First-principles data

A nanosheet of MoSSe was studied in HSE06@PBE, where its calculated smallest valence-to-conduction band gap at the same k-point equals 1.999 eV. Within PBEsol, Ga5AlAs6 (space group P3m1) is found to have a calculated smallest valence-to-conduction band gap at the same k-point of 0.538 eV. tetragonal TaLaO4 (space group #115) was studied in GW (G0W0 from PBE), where its calculated smallest valence-to-conduction band gap at the same k-point equals 3.964 eV. Within PBEsol, monoclinic AlGa5N6 (space group #8) is found to have a calculated smallest valence-to-conduction band gap at the same k-point of 2.226 eV. monoclinic GaIn3Se4 (space group #6) was studied in PBE+D3(BJ), where its calculated smallest valence-to-conduction band gap at the same k-point equals 0.317 eV. wurtzite GaAs (space group #186) (+6.75% shear strain between [11-20] and [1-100]) was studied in GW (G0W0 from PBE), where its calculated smallest valence-to-conduction band gap at the same k-point equals 0.942 eV. Measurements on unstrained GaAs (zincblende, F-43m) find a band gap of 1.4 eV. beta-Ge3N4 (+3% biaxial strain in the (0001) plane) was studied in HSE06@PBE, where its calculated smallest valence-to-conduction band gap at the same k-point equals 2.789 eV. tetragonal Ti2PbCaO6 (space group #99) was studied in HSE06, where its calculated smallest valence-to-conduction band gap at the same k-point equals 4.481 eV. Within HSE06@PBE, tetragonal Ga2InAlAs4 (space group #115) (-1.5% uniaxial strain along [110]) is found to have a calculated smallest valence-to-conduction band gap at the same k-point of 1.056 eV. Within GW (G0W0 from PBEsol), hexagonal ZnMgO2 (space group #187) (+0.8% uniaxial strain along [0001]) is found to have a calculated smallest valence-to-conduction band gap at the same k-point of 3.777 eV. Experimentally, ZnMgO2 (alloy, P63mc) has a band gap of 4.5 eV (film). cubic Si3C5 (space group #215) (-1.5% biaxial strain in the (001) plane) was studied in PBE, where its calculated smallest valence-to-conduction band gap at the same k-point equals 1.247 eV. orthorhombic VSbO5 (space group #38) was studied in PBE, where its calculated smallest valence-to-conduction band gap at the same k-point equals 0.930 eV. tetragonal AgBaTeF (space group #129) was studied in HSE03, where its calculated smallest valence-to-conduction band gap at the same k-point equals 2.451 eV. Within PBE, Mg2Cd2S3Se (space group P3m1) (on the lattice of Mg2Zn2S3Se) is found to have a calculated smallest valence-to-conduction band gap at the same k-point of 1.474 eV. tetragonal NbO2 (space group #88) was studied in PBE0@PBE, where its calculated smallest valence-to-conduction band gap at the same k-point equals 1.892 eV. Within PBE0, trigonal Al2NP (space group #156) (at 5 GPa) is found to have a calculated smallest valence-to-conduction band gap at the same k-point of 1.234 eV. Within PBEsol, tetragonal HgKNaTe2 (space group #115) (on the lattice of NaAgHgTe2) is found to have a calculated smallest valence-to-conduction band gap at the same k-point of 0.346 eV. Within GW (G0W0 from PBE), fluorite CdF2 (space group #225) (on the lattice of CaF2) is found to have a calculated smallest valence-to-conduction band gap at the same k-point of 6.236 eV. When unstrained CdF2 (Fm-3m) is measured, the smallest direct gap is 8.4 eV. Within HSE06, orthorhombic Ga2In2PAs2Sb (space group #25) (+1.6% uniaxial strain along [001]) is found to have a calculated smallest valence-to-conduction band gap at the same k-point of 0.563 eV. Within HSE06@PBE, tetragonal In3Ru (space group #136) (-1.5% uniaxial strain along [110]) is found to have a calculated smallest valence-to-conduction band gap at the same k-point of 1.007 eV. Within WC, orthorhombic NbGaO4 (space group #65) (at 15 GPa) is found to have a calculated smallest valence-to-conduction band gap at the same k-point of 1.403 eV. A nanosheet of ZnSnO2 was studied in HSE06@PBE, where its calculated smallest valence-to-conduction band gap at the same k-point equals 2.805 eV. Within LDA, orthorhombic Ca3AsSb (space group #25) (+2% biaxial strain in the (001) plane) is found to have a calculated smallest valence-to-conduction band gap at the same k-point of 0.692 eV. Within GW (G0W0 from LDA), tetragonal TiPbO2Te (space group #99) is found to have a calculated smallest valence-to-conduction band gap at the same k-point of 1.426 eV.